hexagonal Au2Ba (P6/mmm, hexagonal) / DFT-r2SCAN / volume 28.4 Å³/atom [measured: volume 27.44 Å³/atom (diffraction)]
orthorhombic AlCr3B4 (Pmmm, orthorhombic) / RPA@PBEsol (remark: doubtful: it includes the strain energy of another functional's geometry) / formation energy -0.41 eV/atom
cubic UCaBa2O6 (Fm-3m, cubic) / DFT-r2SCAN / volume 16.5 Å³/atom
orthorhombic monochlorogermane (GeH3Cl) (Cmc21, orthorhombic), under 2 GPa / HSE06+D3 / theoretical band gap 5.98 eV